First-principles data

## intermetallic ScHfMo2Ga2 [No. 38]
PBEsol results
longest distance from Mo to its first shell of neighbours: 3.091 Å

## Nb3Sn (niobium-three-tin) [No. 221], -0.5% equibiaxial strain in (111)
PBE results
volume: 19 Å³ per atom
expt.: unstrained Nb3Sn (Pm-3n): volume = 18.33 Å³/atom (diffraction)

## SrFeCO2 [No. 123]
LDA results
net moment: 0.3 μB per atom

## SnF2Br2 [No. 65], +2.4% equibiaxial strain in (010)
optB86b-vdW results
remark: doubtful
hole mass (harmonic mean over directions): 4.343 m_e

## iron cobalt nickel boride Fe2CoNiB2 [No. 42], +0.75% equibiaxial strain in (001)
LDA results
longest distance from Fe to its first shell of neighbours: 2.641 Å
strain normal to the (001) plane: -0.659 %

## HfZrRuN3 [P21/m]
PET-OMat-S (machine-learned potential) results
bulk modulus: 232 GPa

## Ta2CrN3 [P-62m], at 9 GPa
LAK results
volume: 11 Å³ per atom

## KAgBrI [R3m], at 1 GPa
HSE06@PBE results
calculated band gap: 3.3 eV

## ZnIn2S4 [I-4]
PBEsol results
volume: 23 Å³ per atom
expt.: ZnIn2S4 (R3m): volume = 22.65 Å³/atom (diffraction)

## rhombohedral barium metatitanate [No. 160]
PBEsol results
static permittivity: 50
expt.: static permittivity = 500 (trigonal, 173 to 203 K, approximate, below 1e8 Hz)

## chalcopyrite ZnSiAs2 [I-42d]
PBE results
remark: without LO-TO splitting
top optical phonon: 378 cm⁻¹

## ordered CdS0.5Se0.5 [No. 156], ordering with P3m1 symmetry, 38% of pairs unlike
PET-MAD-S 1.6 (machine-learned potential) results
energy of formation: -0.8 eV per atom

## Hf3Co3GeSi2 [No. 189]
PBE results
density: 10.47 g/cm³
mean distance to the nearest neighbour: 2.520 Å
lattice constant a: 6.306 Å
lattice constant c: 3.872 Å
mean distance from the Hf site to its 7 nearest neighbours: 2.729 Å

## HfTiSiGe [No. 25]
PET-OMAD-S (machine-learned potential) results
lowest optical phonon at the zone centre (negative if imaginary): 18.35 cm⁻¹

## Na3AuO [Pm-3m]
HSE06 results
calculated smallest direct gap: 1.778 eV

## intermetallic RuNiAl2 [No. 123], +1.6% uniaxial deformation along [001]
PET-OMat-S (machine-learned potential) results
volume: 13 Å³ per atom

## BaLaCo2O6 [P4/mmm], no spin
PBE results
density of states within about 0.2 eV of the Fermi level: 1.132 states/eV per atom

## strontium hafnium tin oxide Sr2HfSnO6 [No. 87]
HSE06 results
calculated smallest direct gap: 5.915 eV

## Hf8Al4CN3 [No. 164], +4.5% equibiaxial strain in (0001)
PBEsol results
lattice constant a: 3.329 Å
lattice constant c: 27.51 Å
density: 9.998 g/cm³
mean distance to the nearest neighbour: 2.436 Å
shortest distance from Hf to its first shell of neighbours: 2.261 Å
longest distance from Hf to its first shell of neighbours: 2.277 Å

## BaZrP2O8 [No. 164]
PBEsol results
lattice constant a: 5.280 Å
lattice constant c: 7.486 Å
density: 3.844 g/cm³
mean distance to the nearest neighbour: 1.695 Å

## ordered Sn0.5Ge0.25Si0.25 [No. 25], -0.5% equibiaxial strain in (001)
PBEsol results
calculated band gap: 0.0 eV

## NiAs-type chromium(II) telluride
PBEsol results
density of states within about 0.2 eV of the Fermi level: 0.576 states/eV per atom
spin polarisation near the Fermi level: 40.63 %
largest spin moment on one atom: 3.570 μB
expt.: ordered moment = 2.45 μB (NiAs type, for Cr)

## ordered AlP0.5As0.5 [No. 160], -1.5% uniaxial deformation along [0001]
PBEsol results
lattice constant a: 3.955 Å
lattice constant c: 19.03 Å
density: 3.091 g/cm³
mean distance to the nearest neighbour: 2.383 Å
shortest distance from As to its first shell of neighbours: 2.430 Å
longest distance from As to its first shell of neighbours: 2.438 Å

## anti-NiAs-type niobium(III) nitride, +0.8% equibiaxial strain in (0001)
PBEsol results
lowest optical phonon at the zone centre (negative if imaginary): 168.7 cm⁻¹

## Ni (nickel) [No. 139]
PBEsol results
net moment: 0.6 μB per atom
expt.: Ni (Fm-3m): saturation moment per atom = 0.606 μB (at absolute zero)

## hexagonal close-packed yttrium, +1.2% equibiaxial strain in (0001)
MEAM (force field) results
lowest optical phonon at the zone centre (negative if imaginary): 99.00 cm⁻¹

## vanadium platinum silicide V6PtSi [No. 200], -1.5% equibiaxial strain in (001)
PBE results
volume: 13 Å³ per atom

## zincblende gallium(III) antimonide [No. 216]
PBE results
bulk modulus: 45 GPa
expt.: bulk modulus = 55 GPa (crystalline)

## ordered GaSe0.75S0.25 [No. 156]
r²SCAN+D3(BJ) results
hole mass (harmonic mean over directions): 0.357 m_e

## ordered InAs0.5P0.5 [No. 115], +1% uniaxial deformation along [001]
GFN1-xTB (tight binding) results
volume: 27 Å³ per atom

## CuAu-ordered GaP0.5As0.5
mBJ results
calculated smallest direct gap: 2.106 eV
expt.: GaP0.5As0.5 (alloy, F-43m): smallest direct gap = 2.04 eV (polycrystal, 1e+17 carriers per cm³, 300 K, electroreflectance)

## Cs3PBr6 [Fm-3m]
PBE results
hole mass (harmonic mean over directions): 0.806 m_e